[r²SCAN] Ta2Nb7 (C2/m, monoclinic): volume = 18.0 Å³ per atom
[r²SCAN] In5AlN4As2 (P3m1, trigonal): volume = 18.3 Å³ per atom
[HSE06] TiRhPdAg (Pmmm, orthorhombic): volume = 14.9 Å³ per atom
[GGA-PBEsol] ScZrTaO6 (P42nm, tetragonal): volume = 12.1 Å³ per atom
[r²SCAN+rVV10] TiRhNi2 (I4/mmm, tetragonal): volume = 12.3 Å³ per atom
[r²SCAN+SOC] Zr3Ru (Immm, orthorhombic): volume = 20.1 Å³ per atom
[PET-OMAD-S (machine-learned potential)] Ca3Al2Se6 (R3, rhombohedral): volume = 27.7 Å³ per atom
[r²SCAN] Au2O3 (gold(III) oxide) (Fdd2, orthorhombic): volume = 13.2 Å³ per atom [measured: volume = 12.95 Å³/atom (diffraction)]
[r²SCAN] Zr (Fm-3m): volume = 23.3 Å³ per atom [measured: Zr (Im-3m): volume = 23.72 Å³/atom (diffraction)]
[r²SCAN] BaOsRuO6 (P312, trigonal) (remark: doubtful): volume = 15.1 Å³ per atom
[HSE06] Sn3Ge2C (I-4m2, tetragonal): volume = 23.9 Å³ per atom
[PET-OMat-S (machine-learned potential)] La2CuPtAu2Ge4 (C222, orthorhombic): volume = 20.2 Å³ per atom
[GGA-PBEsol] wurtzite magnesium selenide (P63mc, hexagonal): volume = 26.2 Å³ per atom
[MACE-MPA-0 (machine-learned potential)] La3CaAu (Pm-3m, cubic): volume = 41.5 Å³ per atom
[GGA-PBEsol] Sc3InGaN5 (Imm2): volume = 11.1 Å³ per atom
[HSE06] L12 FePd3 (Pm-3m): volume = 14.5 Å³ per atom